When sodium tetraselenophosphate (P-421c) is calculated with DFT-HSE06, the calculated least direct gap is 2.09 eV.
We ran DFT-HSE06 on matlockite-type strontium fluorobromide (P4/nmm) and found that its calculated least direct gap is 6.39 eV, its density is 4.65 g/cm³ and its energy above competing phases is -31 meV/atom.
We ran DFT-HSE06 on Ba2Mg(BO3)2 (R-3m) and found that its calculated least direct gap is 6.55 eV, its density is 5.03 g/cm³ and its energy above competing phases is -13 meV/atom.
We ran HSEsol on CsPd2AuSe4 (Cmmm) and found that its calculated least direct gap is 1.50 eV, its density is 5.83 g/cm³ and its energy above competing phases is 27 meV/atom.
In the lab, CuInSe2 (I-42d) shows a band gap of 1.0 eV (chalcopyrite, 298 K). When chalcopyrite CuInSe2 (I-42d) is calculated with DFT-HSE06, the calculated least direct gap is 0.78 eV.
When Li2SO4·H2O (P21) is calculated with DFT-HSE06, the calculated least direct gap is 7.85 eV.
As measured, CaZrO3 (Pnma) has a density of 4.621 g/cm³ (perovskite type, X-ray cell volume). When lakargiite (calcium zirconate) is calculated with DFT-HSE06, the calculated least direct gap is 5.68 eV, the density is 4.63 g/cm³ and the energy above competing phases is -20 meV/atom.
We ran r2SCAN+rVV10 on Al2Ge2O5(OH)4 (P1) and found that its calculated least direct gap is 4.17 eV.
When KCaScS3 (P21/m) is calculated with r2SCAN+rVV10, the calculated least direct gap is 2.20 eV.
When Rb3YF6 (P-31c) is calculated with DFT-HSE06, the calculated least direct gap is 8.13 eV.
We ran DFT-HSE06 on LaBe3As3 (P-31m) and found that its calculated least direct gap is 1.20 eV.
We ran DFT-HSE06 on PtSc2TcO6 (Cmmm) and found that its calculated least direct gap is 2.06 eV.
We ran DFT-PBE on CsAlGeSe4 (I222) and found that its calculated least direct gap is 2.07 eV.
We ran DFT-HSE06 on K2MnSe2 (Ibam) and found that its calculated least direct gap is 3.41 eV.
We ran DFT-r2SCAN on GdBiSc2O6 (Pmn21) and found that its calculated least direct gap is 3.89 eV.
We ran DFT-HSE06 on Au2InGaSe4 (I222) and found that its calculated least direct gap is 1.59 eV.
When half-Heusler LiCaAs (F-43m) is calculated with DFT-HSE06, the calculated least direct gap is 2.84 eV.
Measurements on NaSbS2 (alloy, Fm-3m) find a smallest direct gap of 2.0 eV (film, optical absorption). Measurements on NaSbS2 (β, NaCl type, high-temperature modification, Fm-3m) find a density of 3.54 g/cm³ (directly measured, not X-ray density). When sodium antimony disulfide (Fdd2) is calculated with HSE06+D3, the calculated least direct gap is 1.55 eV, the density is 3.96 g/cm³ and the energy above competing phases is 15 meV/atom.
When ZnIr2S4 (Fd-3m) is calculated with DFT-HSE06, the calculated least direct gap is 2.13 eV.
We ran DFT-r2SCAN on CsNaSn2F6 (P63mc) and found that its calculated least direct gap is 4.20 eV.
When VO (Cm) is calculated with r2SCAN+U, the calculated least direct gap is 2.24 eV.
We ran DFT-PBE on CsCdAuS2 (Cmme) and found that its calculated least direct gap is 2.45 eV.
Experimentally, CdGa2S4 (I-4) has a smallest direct gap of 3.25 eV (thiogallate, 300 K, forbidden transition, optical). When defect chalcopyrite cadmium thiogallate is calculated with DFT-r2SCAN, the calculated least direct gap is 2.71 eV.
We ran DFT-HSE06 on LiTlO2 (R-3m) and found that its calculated least direct gap is 2.23 eV.